Simulation summary

Within PBEsol, cubic strontium difluoride (Fm-3m) is found to have a mean atomic volume of 16.0 Å^3/atom. Experiment gives it a volume of 15.54 Å³/atom (diffraction).

Within PET-OMAD-S (machine-learned potential), delafossite CuAlO2 (R-3m) (at 6 GPa) is found to have a mean atomic volume of 9.6 Å^3/atom. Experimentally, CuAlO2 (R-3m) at ambient pressure has a volume of 10.04 Å³/atom (diffraction).